NiCu2Sn4 (C2/m), +1% uniaxial strain along [001]; HSE06 hybrid DFT; volume: 19.1 A^3/atom
NaSbTe2 (R3m, rhombohedral); PET-MAD-S 1.6 (machine-learned potential); volume: 32.3 A^3/atom
Rb2CdGeSe4 (I-42m, tetragonal); PET-OMat-S (machine-learned potential); volume: 31.4 A^3/atom
NbNi2Mg (P4/mmm); SevenNet-0 (machine-learned potential); volume: 14.9 A^3/atom
Zr2InC (R-3m); MACE-MPA-0 (machine-learned potential); volume: 18.4 A^3/atom
La2H2Te2SeS (Pm, monoclinic); WC; volume: 25.7 A^3/atom
SnGeO4 (I41md, tetragonal); rigid-ion Morse (force field); volume: 10.7 A^3/atom
L10 NiFe, biaxially strained by +1% in the (110) plane; vdW-DF2; volume: 12.2 A^3/atom; vs expt.: unstrained NiFe (P4/mmm): volume = 11.49 Å³/atom (diffraction)
Na2KPS4 (I-42m); PET-OMat-S (machine-learned potential); volume: 25.8 A^3/atom
HfZrSi2O8 (I-4, tetragonal), biaxially strained by +1.2% in the (001) plane; r2SCAN meta-GGA; volume: 9.9 A^3/atom
CaLi2In (Fm-3m, cubic); PET-OMAD-S (machine-learned potential); volume: 21.3 A^3/atom
zinc-blende GaSb (F-43m), -2% biaxial strain in the (001) plane; mBEEF; volume: 28.5 A^3/atom
NaAlSe2O8 (C2/m); rMS-RPBEl; volume: 14.1 A^3/atom
SrTbZn2Ga2 (P-3m1, trigonal); PET-OMat-S (machine-learned potential); volume: 23.0 A^3/atom
In7AlAs8 (R3m, rhombohedral); r2SCAN+rVV10; volume: 27.4 A^3/atom
diyttrium carbide electride (R-3m, rhombohedral), biaxially strained by -1.6% in the (0001) plane; HSE12s; volume: 22.5 A^3/atom; vs expt.: unstrained Y2C (R-3m): volume = 22.71 Å³/atom (diffraction)